Computed values

Sn7Ge (P-43m) by GFN1-xTB (tight binding) -> arithmetic mean of the Voigt and Reuss shear moduli 16.56 GPa, VRH-averaged elastic modulus E 45.54 GPa, mixing energy relative to Sn and Ge in the Fd-3m structure -123.5 meV/atom, isotropic Poisson ratio (VRH) 0.375, Vickers hardness predicted by an empirical model 2.501 GPa, longitudinal wave speed cL in a polycrystal 3.794 km s⁻¹
CsCrS2 (R-3m), (11-20) surface, 7.3 Å slab by PBEsol -> CBM depth below vacuum 2.6 eV
zinc-blende gallium(III) antimonide (F-43m), (110) surface, 6.4 Å slab by LDA -> nearest-neighbor distance averaged over all atoms 2.623 Å, separation of the film's two opposite outermost atomic planes 4.809 Å, minimum interatomic distance 2.615 Å
BaZnF4 (Cmc21) by r2SCAN -> atomic volume 15 Å³ per atom [lab value: volume 14.79 Å³/atom (50 K, diffraction)]